crystal & symmetry & theory & remark & maximum site-projected spin moment [Bohr magnetons] & experimental value \\
\hline
GdBiO3 & Cm & LC-ωPBE & - & 6.807 & - \\
clinopyroxene MnGeO3 & - & DFT-r2SCAN & not the ground state & 4.376 & ordered moment 4.29 μB (for Mn, 4 K, neutron powder diffraction) \\